K2W2O7 (P21/c): theory against experiment

Volume
- calculated, LDA: 13.73 Å³/atom
- calculated, r2SCAN: 14.57 Å³/atom
- calculated, HSE06: 14.84 Å³/atom
- calculated, r²SCANh: 14.49 Å³/atom
- calculated, PBEsol: 14.57 Å³/atom
- measured: 14.36 Å³/atom (diffraction)